Computed values

Crystal & Symmetry & Method & Volume [Å³ per atom] & experiment \\
\hline
paraelectric antimony sulphoiodide & - & r2SCAN+rVV10 & 30.1 & volume 29.49 Å³/atom (diffraction) \\
La6MgGa2 & Immm & DFT (r2SCAN) & 33.1 & - \\
La$_{3}$Sc$_{2}$Zn$_{3}$ & Immm, no. 71 & DFT (r2SCAN) & 25.9 & - \\
CaMg5 & F-43m & DFT (r2SCAN) & 25.8 & - \\